GdSn3 [P4/mmm] (-1.5% uniaxial strain along [110], other dimensions held) was studied in r2SCAN, where its computed band gap equals 0.00 eV. Zn2InP2 [I4/mmm, No. 139] was studied in HSEsol+SOC, where its computed band gap equals 0.00 eV. Within HSE06, orthorhombic SrZrO3 [Pnma, No. 62] (+3% (100) biaxial strain, out-of-plane dimension fixed) is found to have a computed band gap of 5.02 eV. Within HSE06, SrMg4O5 [C2/m] is found to have a computed band gap of 5.02 eV. Ti7Ru [I4/mmm] was studied in HISS, where its computed band gap equals 0.00 eV. Within HSE06, ordered CoSi1.5Ge0.5 [Pn-3m, No. 224] is found to have a computed band gap of 0.00 eV. Zr6CuAuAl4 [I4/mmm, No. 139] was studied in r2SCAN, where its computed band gap equals 0.00 eV. beta-acetonitrile (C2H3N) was studied in MS2, where its computed band gap equals 7.13 eV. CaCu4As2 [R-3m, No. 166] (shear strain of +3.6% between the [11-20] and [1-100] directions) was studied in r2SCAN, where its computed band gap equals 0.00 eV. Cl [Cmce, No. 64] (ε_[100] = +2.25%, uniaxial) was studied in HSE06+D3, where its computed band gap equals 4.34 eV. Within PBEsol, YAu4Ag2 [I4/mmm, No. 139] (-1% isotropic strain within the (001) plane) is found to have a computed band gap of 0.00 eV. ordered In0.5Al0.5P0.5As0.5 [Cm, No. 8] was studied in M06, where its computed band gap equals 2.28 eV. Within HSE06, CoOF [P4_12_12, No. 92] (remark: not the ground state; doubtful) is found to have a computed band gap of 0.54 eV. CaNiGa6 [P4/mmm, No. 123] was studied in HSE06, where its computed band gap equals 0.00 eV. GeS [P4/nmm, No. 129] was studied in LDA (remark: doubtful: the k-points may have missed a band edge, or a crossing of bands), where its computed band gap equals 0.30 eV. Experimentally, GeS (orthorhombic layered alpha-GeS, Pnma) has a band gap of 1.56 eV (300 K, optical absorption). Within LDA, MgGa2SnN4 [Pmm2, No. 25] (ε_[010] = -3.6%, uniaxial) is found to have a computed band gap of 0.60 eV. hexagonal GaTe [P63/mmc] (at 8 GPa) was studied in TASK, where its computed band gap equals 0.32 eV. When GaTe (P63/mmc) is measured, the smallest direct gap is 1.45 eV (film, optical transmission). TiVO4 [I-4m2, No. 119] (+1.5% isotropic strain within the (001) plane) was studied in HSE06, where its computed band gap equals 0.00 eV. Within M06-SX, ordered Al0.5In0.5B4P3Sb2 [Pm, No. 6] (ε_[010] = +1%, uniaxial) is found to have a computed band gap of 0.89 eV. Within HSE06, Ag2TeS [Cmc21] is found to have a computed band gap of 0.00 eV. ordered CoSi0.5Ge0.5 [P2_1, No. 4] was studied in HISS, where its computed band gap equals 0.00 eV. Within r2SCAN, Pd6SiSb [P4/mmm, No. 123] (lattice fixed to that of Ni6SiSb) is found to have a computed band gap of 0.00 eV. MgSnF6 [P-31c, No. 163] was studied in r2SCAN (remark: doubtful: two programs disagree under PBEsol), where its computed band gap equals 6.10 eV. Within HSE06, MnFePtNi5 [Amm2, No. 38] is found to have a computed band gap of 0.00 eV. Ba3Sc2HfO9 [P-3m1, No. 164] (-0.5% isotropic strain within the (0001) plane) was studied in PBEsol, where its computed band gap equals 0.00 eV. MnFe14Si [Cmmm, No. 65] (ε_[100] = +2.25%, uniaxial) was studied in SOGGA, where its computed band gap equals 0.00 eV. LiMnAu2 [Fm-3m] (spins parallel) was studied in PBEsol+SOC, where its computed band gap equals 0.00 eV. Within HSE06+D3(BJ), As3SbSTe5 [R3m, No. 160] is found to have a computed band gap of 0.24 eV. Ca2LiGa3Al4 [P-4m2] was studied in HSE06, where its computed band gap equals 0.00 eV. Within HSE06, Cu2InSeS2 [Cc, No. 9] is found to have a computed band gap of 0.00 eV. CrRh4 [I4/m, No. 87] was studied in PBEsol+DMFT, where its computed band gap equals 0.00 eV. Within PBEsol+D3(BJ), CaZn2O3 [Immm, No. 71] (20 GPa) is found to have a computed band gap of 1.46 eV.